DFT results

At the r2SCAN meta-GGA level, the Y-Hf-Cu-Al compound YHfCu₂Al (No. 136) (spin-paired calculation) shows a ρ of 7.73 g/cm3, a cohesive energy of 4.67 eV/atom and a total density of states (TDOS) at E_F of 0.35 per eV per atom.
According to HSE06 hybrid DFT, Cr₃O₄ (chromium(II,III) oxide) (No. 2) has a calculated band-gap energy of 3.99 eV.
According to r2SCAN+rVV10, SrZn2N2 (P-3m1) has a net magnetic moment μ of 0.00 μB/atom.
According to r2SCAN meta-GGA, Na3LaBr6 (R3) has a net magnetic moment μ of 0.00 μB/atom.
According to r2SCAN meta-GGA, BaAs2O6 (C2/c) has a formation enthalpy of -1.91 eV/atom.
Measurements on TaN (P-6m2) find a volume of 10.78 Å³/atom (diffraction). At the r2SCAN meta-GGA level, theta-TaN (P-6m2) (no spin) shows a cell volume per atom of 10.8 Å³/atom.
At the r2SCAN+rVV10 level, the sodium copper iron sulfide NaCuFe₂S₄ (No. 8) shows a decomposition energy ΔE_d (compound minus competing phases) of 70 meV atom⁻¹.
At the PBEsol+DMFT at 600 K, paramagnetic level, the potassium iron chloride KFeCl₃ (No. 62) shows a maximum DMFT instantaneous local moment √⟨m_z²⟩ of 3.89 μ_B, a largest long-time local moment (z component, paramagnetic DMFT) of 3.9 μ_B and a DMFT band gap in the paramagnetic phase of 3.7 eV.
At the r2SCAN linear response, mean field level, the lithium copper oxide LiCu₃O₄ (No. 65) shows a T_N^MFA (linear response) of 414 K.
According to G₀W₀@r2SCAN (with r2SCAN's spin-orbit coupling added), the cesium rubidium fluoride CsRb₄F₅ (No. 12) has a calculated spin-orbit-corrected G0W0 minimum direct gap of 9.67 eV and a smallest vertical gap minus band gap by single-shot GW including spin-orbit effects of 0.19 eV.
At the r2SCAN+rVV10 level, the cesium iron tungsten oxide CsFeWO₅ (No. 144) shows a largest atom-resolved magnetic moment of 3.42 μ_B, a J_s of 0.00 T and an energetic preference for ferromagnetism over the lowest-lying alternative ordering of -355 meV per magnetic atom.
According to r2SCAN+U, FePO4 (C2221) has a max. AM spin splitting of 0.26 eV, an average AM spin splitting of 0.037 eV and a stabilization energy of the best altermagnetic state over the best non-altermagnetic state of 2.1 meV per magnetic atom.
According to r2SCAN+U+rVV10, Ruddlesden-Popper Sr₃Cr₂O₇ has a net magnetic moment μ of 0.00 μB/atom.
At the r2SCAN meta-GGA level, BaNiH3 (Pm-3m) shows a cell volume per atom of 11.3 Å³/atom.
At the r2SCAN+U level, the zinc manganese oxide Zn₂Mn₃O₈ (No. 166) (remark: the magnetic order is undecided) shows a net magnetic moment μ of 0.00 μB/atom.
According to DFT (PBE), Ti3Ta2Al15 (I4/mmm) has a net magnetic moment μ of 0.00 μB/atom.
At the r2SCAN+U level, MnAsO₂F (No. 31) shows a cell volume per atom of 14.6 Å³/atom.
According to r2SCAN+rVV10, the aluminum ruthenium oxide AlRuO₄ (No. 14) has a largest atom-resolved magnetic moment of 1.40 μ_B, a J_s of 0.00 T and an energetic preference for ferromagnetism over the lowest-lying alternative ordering of -171 meV per magnetic atom.
According to spin-polarised G₀W₀@HSE06, the cesium chromium fluoride Cs₂CrF₆ (No. 225) (start: HSE06) has an onset of empty d states above E_C in HSE06-based G0W0 of 0.00 eV.
According to r2SCAN meta-GGA, the cobalt ruthenium sulfide Co₈RuS₈ (No. 225) has a ρ of 5.81 g/cm3, a decomposition energy ΔE_d (compound minus competing phases) of 17 meV atom⁻¹, a cohesive energy of 4.45 eV/atom and a total density of states (TDOS) at E_F of 0.33 per eV per atom.
At the DFT (PBE) level, the sodium gadolinium chloride Na₃GdCl₆ (No. 148) shows a ρ of 2.56 g/cm3, a decomposition energy ΔE_d (compound minus competing phases) of -9 meV atom⁻¹ and a cohesive energy of 3.60 eV/atom.
According to r2SCAN meta-GGA, the La-Mn-Ni compound La₂MnNi₉ (No. 65) has a cell volume per atom of 14.3 Å³/atom.
According to DFT (PBE), the chromium manganese gallium carbide CrMnGaC (No. 160) has a formation enthalpy of -0.12 eV/atom.
At the r2SCAN meta-GGA level, the bismuth iridium selenide BiIrSe (No. 29) shows a bulk elastic modulus of 130 GPa.